* CuZn2InSe4 (I-42m): HSE06, on the structure from r2SCAN+rVV10, of the electrons alone, at long wavelengths refractive index in HSE06 2.631, birefringence in HSE06 0.021
* orthorhombic Fe6 Ge1 Mn1 (Cmmm, No. 65): DFT (r2SCAN) bulk modulus 147 GPa
* tetragonal As1 Hf1 Si1 (P4/nmm, No. 129): Ziman's formula (on r2SCAN's electron-phonon coupling, with PBEsol's spin-orbit correction) rise of the phonon-limited resistivity with temperature at 300 K in r2SCAN, with any correction for spin-orbit coupling 0.376 % per K
* C-type yttrium sesquioxide: r2SCANh volume 14.9 Å³/atom; vs experimental value: volume = 14.91 Å³/atom (diffraction)